formula  symmetry  system  functional  remark  cell volume per atom [Å³/atom]  experiment
4H-Ag  P63/mmc  -  MACE-MPA-0 (machine-learned potential)  -  18.0  volume = 18.04 Å³/atom (diffraction)
yttrium palladium mercury germanide YPdHgGe<sub>2</sub>  I-4m2, No. 119  -  MACE-MPA-0 (machine-learned potential)  -  20.3  -
indium gallium arsenide InGa<sub>3</sub>As<sub>4</sub>  Pmm2, No. 25  -  r2SCAN+D4  -  23.8  -
ZnCoB  P4/nmm  -  DFT-PBEsol  -  10.0  -
MgZnO2  P3m1  +1% biaxial strain in the (0001) plane  SCAN  -  11.8  -
Mg2SiGePSb3  P1  -  DFT-PBEsol  -  27.8  -
La<sub>2</sub>MgO<sub>6</sub>Si  R-3, No. 148  -  MACE-MPA-0 (machine-learned potential)  -  11.3  -
yttrium palladium germanide YPd<sub>2</sub>Ge<sub>2</sub>  I4/mmm, No. 139  -  optB88-vdW  -  18.9  -
Fe-Ga compound FeGa  P6/mmm, No. 191  -  TM  -  14.4  FeGa (R-3m): volume = 13.33 Å³/atom (diffraction)
calcium zinc aluminum germanide Ca<sub>3</sub>ZnAl<sub>3</sub>Ge<sub>2</sub>  P-62m, No. 189  -  r2SCAN+SOC  -  20.8  -
Al<sub>5</sub>AsP<sub>4</sub>  I-4, No. 82  pressurized to 0.5 GPa  DFT-r2SCAN  -  20.8  -
Mo-Cu compound MoCu<sub>3</sub>  Pm-3m, No. 221  -  DFT-PBEsol  not the ground state  12.7  -